r2SCAN+rVV10 predicts that cubic ordered Mg₀.₂₅Cd₀.₇₅Se (P4̄3m) has a volume of 28 Å3/atom.

r2SCAN gives tetragonal Mg₂CoH₅ (I4mm) a calculated Kane parameter Ep for the transition across the lowest direct bandgap of 0.74 eV and a calculated absorption onset offset E_onset − Eg of 1.40 eV.

r2SCAN gives hexagonal CsAlF₄ (P6̄2m) a dh of 0.0 pC/N, a largest shear component of the piezoelectric tensor dij of 3.0 pC/N and a maximum thickness-shear electromechanical coupling coefficient k² of 0.3 %.

r2SCAN gives trigonal ScAlCO (P3m1) a density ρ of 3.57 g/cm3.

r2SCAN predicts that orthorhombic Mo₃NiB₃ (Cmcm) has a net magnetization of 0.0 μB per atom.

r2SCAN gives monoclinic AlB₂P₃O₁₂ (C2) a density ρ of 2.94 g/cm3, a decomposition energy (negative if stable) of 30 meV atom⁻¹ and an E_coh per atom of 5.92 eV atom⁻¹.

r2SCAN predicts that tetragonal Mg₂Cd (I4/mmm) has an avg. imaginary dielectric constant from band-to-band transitions (800–2500 nm) of 51.9, a mean absorption cross section per unit volume of a small sphere in water at wavelengths from 700 to 1350 nm of 1.5 μm² per μm³ and a mean absorption cross section per unit volume of a small sphere in water at wavelengths from 400 to 700 nm of 4.9 μm² per μm³.

r2SCAN+rVV10 gives tetragonal TlFeS₂ (P4₂/mmc) a volume of 22 Å3/atom. In experiments on TlFeS2 (C2/m), the volume is 23.69 Å³/atom (diffraction).